Formula; Symmetry; experimental value; Theory; Result
CoSb2O6; P42/mnm; ordered moment = 3.3 μB (for Co, give or take 0.2, extrapolated to 0 K, by neutron diffraction); r2SCANh; site-resolved spin magnetic moment of Co 2.61 Bohr magnetons
hcp cobalt; -; ordered moment = 1.71 μB (powder, for Co); BEEF-vdW; site-resolved spin magnetic moment of Co 1.76 Bohr magnetons
CoPS3; C2/m; ordered moment = 3.4 μB (monoclinic layered van der Waals, for Co, neutron diffraction); rev-vdW-DF2; site-resolved spin magnetic moment of Co 0.00 Bohr magnetons
Co-V-Ga compound Co2VGa; Fm-3m; -; HSE06; "site-resolved spin magnetic moment of Co 1.75 Bohr magnetons; site-resolved spin magnetic moment of V 1.10 Bohr magnetons"
CCoTS; I-42m; -; PBE; site-resolved spin magnetic moment of Co 1.94 Bohr magnetons
LuCo3B2; P6/mmm; -; r2SCAN+D4; site-resolved spin magnetic moment of Co 0.56 Bohr magnetons
Co-Ga compound CoGa3; P42/mnm; -; OFR2; site-resolved spin magnetic moment of Co 0.00 Bohr magnetons
Heusler Co2MnSi; -; ordered moment = 0.75 μB (Heusler, for Co), ordered moment = 3.57 μB (Heusler, for Mn); BEEF-vdW; "site-resolved spin magnetic moment of Co 1.07 Bohr magnetons; site-resolved spin magnetic moment of Mn 2.96 Bohr magnetons"